DFT results

Compound, Space group, System, Method, Remark, Result, experiment
ZrTiSiGe, "P2_1/m, monoclinic", -, PET-MAD-S 1.6 (machine-learned potential), -, V/N 17 Å³/atom, -
CrNbSe4, Pmn21, -, LDA, doubtful: it includes the strain energy of another functional's geometry, formation energy -0.6 eV per atom, -
orthorhombic strontium tin oxide(0 0 1) slab, "Pnma, orthorhombic", 5.8 Å film, GGA-PBE, -, VBM depth below vacuum 5.2 eV, "SrSnO3 (Pnma): ionisation energy = 7.923 eV (film, 11 nm, in situ UPS)"
Cd3ZnS2Se2, R3m, "(11-20) surface, 8.2 Å film", PET-OMat-S (machine-learned potential), -, γ_surf 0.2 J m⁻², -
HfTiSi2 (hafnium titanium silicide), "P2_1/m, monoclinic", "(1 1 0) face, 6.0 Å film", PW91, -, electronic DOS in a window of about ±0.2 eV centered on the Fermi energy 0.761 states/eV per atom, -
L10 iron platinum(1 1 0) slab, "P4/mmm, tetragonal", 11.4 Å film, GGA-PBEsol, -, total magnetic moment per atom 1.6 Bohr magnetons per atom, -
2H-lanthanum(II) bromide, "P6_3/mmc, hexagonal", "2D form, 3 layers", PBE+D3(BJ), -, electronic DOS in a window of about ±0.2 eV centered on the Fermi energy 1.472 states/eV per atom, -
SnGeSi2O8, "Pm, monoclinic", -, HSE, -, calculated band gap 4.2 eV, -